Formula & Symmetry & System & lab value & Theory & V/N [Å³/atom] \\
\hline
ordered W₀.₅Mo₀.₅S₁.₇₅Se₀.₂₅ & #6 & (001) biaxial strain, ε = -2.4% & - & PET-OMAD-S+D3(BJ) (machine-learned potential) & 16 \\
Pb8Sb4OH2 & I4/mmm & - & - & vdW-DF & 30 \\
cotunnite-type barium iodide & - & (001) biaxial strain, ε = +3% & unstrained BaI2 (Pnma): volume = 42.18 Å³/atom (diffraction) & MACE-MPA-0 (machine-learned potential) & 46 \\
Pt₃Se₈Zr & #12 & - & - & PBE+D3(BJ) & 21 \\
In3GaSe3S & P3m1 & +1% biaxial strain in the (0001) plane & - & PET-OMAD-S+D3(BJ) (machine-learned potential) & 26 \\
ordered Si₀.₅Ge₀.₃₇₅Sn₀.₁₂₅ & #6 & (100) biaxial strain, ε = -1.5% & - & GFN1-xTB (tight binding) & 23 \\
Mn₂P₁₀Si₂V & #15 & - & - & DFT (PBE) & 15 \\
As₂MgO₆ & #65 & - & - & DFT (PBEsol) & 10 \\
alpha-beryllium oxide & - & - & volume = 6.90 Å³/atom (diffraction) & Tersoff (force field) & 7 \\
GeIr & #62 & (001) biaxial strain, ε = +1% & unstrained GeIr (Pnma): volume = 15.37 Å³/atom (diffraction) & DFT (PBEsol) & 16 \\
Ru2PdNiSi2 & P-6m2 & - & - & DFT (PBE) & 13 \\
indium nitride & - & - & volume = 15.39 Å³/atom (diffraction) & DFT (LDA) & 15 \\
rock-salt AgBr & Fm-3m & - & volume = 24.07 Å³/atom (diffraction) & DFT (PBEsol) & 23 \\
COV₂ & #166 & (0001) biaxial strain, ε = -1% & - & MACE-MPA-0 (machine-learned potential) & 11 \\
chromium disilicide & #181 & (0001) biaxial strain, ε = -2.25% & unstrained CrSi2 (P6422): volume = 12.02 Å³/atom (diffraction) & SevenNet-0 (machine-learned potential) & 12 \\
high-temperature V3O5 & C2/c & -3% biaxial strain in the (001) plane & unstrained V3O5 (C2/c): volume = 10.17 Å³/atom (diffraction) & DFT (PBEsol) & 10 \\